Simulation summary

According to HSE06, Mg₃Ga₄S₉ (No. 164) has a theoretical direct band gap of 2.27 eV.
At the HSE06 level, CsNaPdP₂ (No. 12) shows a theoretical direct band gap of 1.85 eV.
According to HSE06, BAsO₃ (No. 9) has a theoretical direct band gap of 6.12 eV.
According to HSE06, CuC₄N₃ (No. 1) has a theoretical direct band gap of 3.72 eV.
At the HSE06 level, RbPb2Cl5 (I4/mcm) shows a theoretical direct band gap of 4.85 eV. Measurements on RbPb2Cl5 (monoclinic, P21/c) find a band gap of 4.83 eV.
According to HSE06, ScGa₂AsO₆ (No. 147) has a theoretical direct band gap of 5.11 eV.
At the HSE06 level, KMg₂BiTe (No. 107) shows a theoretical direct band gap of 1.99 eV.
According to HSE06, CuSc3SiS7 (P63) has a theoretical direct band gap of 2.56 eV.
According to HSE06, orthorhombic palladium disulfide (No. 61) has a theoretical direct band gap of 1.98 eV.
According to HSE06, KNa(OCN)2 (R3m) has a theoretical direct band gap of 5.84 eV.
According to HSE06, Na₅O₂Cl (No. 140) has a theoretical direct band gap of 1.88 eV.
According to HSE06, post-perovskite CaTiO3 (Cmcm) has a theoretical direct band gap of 3.82 eV, a mass per unit volume of 4.14 g/cm3 and a decomposition energy (negative if stable) of 79 meV atom⁻¹. Experiment gives CaTiO3 (orthorhombic perovskite, Pnma) a smallest direct gap of 3.5 eV (Gamma-Gamma, approximate). Experiment gives CaTiO3 (perovskite, Pnma) a density of 4 g/cm³ (approximate).
According to HSE06, Na₃(SeO₄)F (No. 215) has a theoretical direct band gap of 6.44 eV.
According to r²SCAN, CuTh₂(PO₄)₃ (No. 15) has a theoretical direct band gap of 3.36 eV.
According to HSE06, LiAlGeSe₄ (No. 82) has a theoretical direct band gap of 2.01 eV.
At the HSE06 level, wurtz-stannite Cu₂MgSiS₄ shows a theoretical direct band gap of 3.07 eV. Experiment gives it a band gap of 3.2 eV (powder, UV/Vis/NIR diffuse reflectance).
According to HSE06, LiZnPS4 (I-4) has a theoretical direct band gap of 4.26 eV.
According to HSE06, SrO (strontium oxide) (No. 194) has a theoretical direct band gap of 4.84 eV. Measurements on SrO (phase not stated) find a smallest direct gap of 5.79 eV (2 K, at X).
According to HSE06, KLiSe (P4/nmm) has a theoretical direct band gap of 3.55 eV.
At the r2SCAN+rVV10 level, PtSnS (No. 146) shows a theoretical direct band gap of 1.27 eV.
According to HSE06, CaCd₂Sb₂ (No. 164) has a theoretical direct band gap of 0.82 eV.
According to HSE06, KSnSb (No. 160) has a theoretical direct band gap of 0.93 eV.
At the HSE06 level, Ra₃SnS₄ (No. 160) shows a theoretical direct band gap of 2.31 eV.
According to HSE06, ordered Mg₀.₅Zn₀.₅Cl₂ (No. 82) has a theoretical direct band gap of 6.01 eV.